Computed values

- trigonal Al3As2Sb (P3m1, #156), pressurized to 1 GPa: r2SCAN volume 24.6 Å³ per atom
- cubic BaF2 (Fm-3m, #225), relaxed from C2/m: optB88-vdW volume 19.9 Å³ per atom [experiment: volume 19.86 Å³/atom (diffraction)]
- hexagonal Zn6ZrLu (P-6m2, #187): r2SCAN+D3(BJ)-ATM volume 16.3 Å³ per atom
- orthorhombic GaInAs2O8 (Immm, #71): HISS volume 10.0 Å³ per atom